Computed values

We ran mBEEF on hexagonal TiPbTeO6 (P-6c2, no. 188) and found that its cell volume per atom is 14.2 Å³/atom.
When tetragonal Zn3Zr2Hf (I4/mmm, no. 139) is calculated with PET-OMAD-S (machine-learned potential), the cell volume per atom is 17.7 Å³/atom.
We ran EAM (force field) on tetragonal Al5CoFe4 (P4/mmm, no. 123) and found that its cell volume per atom is 13.3 Å³/atom.
When tetragonal AlPu3 (P4mm, no. 99) is calculated with PET-OMat-S (machine-learned potential), the cell volume per atom is 21.2 Å³/atom.
When monoclinic W5Ta2 (C2/m, no. 12) (biaxially strained by +3% in the (001) plane) is calculated with r2SCAN meta-GGA, the cell volume per atom is 17.0 Å³/atom.
We ran DFT (PBEsol) on tetragonal BiTi7 (I4/mmm, no. 139) (biaxially strained by +3% in the (110) plane) and found that its cell volume per atom is 18.4 Å³/atom.
When tetragonal WIrO4 (I41md, no. 109) (+1.6% [100] uniaxial strain) is calculated with DFT (PBEsol), the cell volume per atom is 11.1 Å³/atom.
When MgZrO3 (R-3) is calculated with DFT (PBEsol), the cell volume per atom is 11.5 Å³/atom.
We ran PET-OMAD-S (machine-learned potential) on hexagonal zirconium monotelluride (P-6m2, no. 187) and found that its cell volume per atom is 23.4 Å³/atom. Experiment gives it a volume of 23.68 Å³/atom (diffraction).
We ran rigid-ion Morse (force field) on kyanite (Al2SiO5) (+1.5% [010] uniaxial strain) and found that its cell volume per atom is 9.2 Å³/atom. When unstrained Al2SiO5 (P-1) is measured, the volume is 9.14 Å³/atom (diffraction).
We ran DFT (PBEsol) on rhombohedral FeRb2Se2O6 (R-3m, no. 166) and found that its cell volume per atom is 15.7 Å³/atom.
We ran r2SCAN meta-GGA on CoNi2In (I-4m2) and found that its cell volume per atom is 12.9 Å³/atom.
We ran PET-OMat-S (machine-learned potential) on tetragonal V4Ti3Hf5Zr4 (I4mm, no. 107) and found that its cell volume per atom is 19.5 Å³/atom.
When tetragonal germanium (P43212, no. 96) (biaxially strained by +0.5% in the (001) plane) is calculated with r2SCAN+rVV10, the cell volume per atom is 20.9 Å³/atom. When unstrained Ge (P43212) is measured, the volume is 20.45 Å³/atom (diffraction).
We ran r2SCAN meta-GGA on Mn5FeC2 (Pmn21) (at 6 GPa) and found that its cell volume per atom is 8.7 Å³/atom.
We ran r2SCAN meta-GGA on rhombohedral SnCdPb2Se4 (R3m, no. 160) and found that its cell volume per atom is 27.2 Å³/atom.
We ran r2SCAN meta-GGA on Ag2CoSiTe4 (I-42m) (+0.8% biaxial strain in the (001) plane) and found that its cell volume per atom is 29.4 Å³/atom.
We ran PET-MAD-S 1.6+D3(BJ) (machine-learned potential) on orthorhombic Hg3BeSe2Te2 (Cmm2, no. 35) and found that its cell volume per atom is 28.3 Å³/atom.
When rhombohedral Ni4Pt3 (R3, no. 146) is calculated with HSE06 hybrid DFT, the cell volume per atom is 13.4 Å³/atom.
We ran HSE06+D3(BJ) on rhombohedral silicon phosphide (R3m, no. 160) and found that its cell volume per atom is 19.2 Å³/atom. As measured, SiP (Cmc21) has a volume of 20.64 Å³/atom (293 K, diffraction).
When orthorhombic Al6Cu2CaSr (Amm2, no. 38) is calculated with PET-OMat-S (machine-learned potential), the cell volume per atom is 19.8 Å³/atom.
We ran r2SCAN meta-GGA on tetragonal CuRhTi6 (I4/mmm, no. 139) and found that its cell volume per atom is 15.8 Å³/atom.
We ran MS1 on tetragonal uranium diantimonide (P4/nmm, no. 129) (remark: doubtful: the cells may be in different spin or electronic states, so their differences needn't come from the stated change) and found that its cell volume per atom is 25.6 Å³/atom. As measured, it has a volume of 26.59 Å³/atom (diffraction).
We ran DFT (PBEsol) on Ta7Co (Im-3m) and found that its cell volume per atom is 16.7 Å³/atom.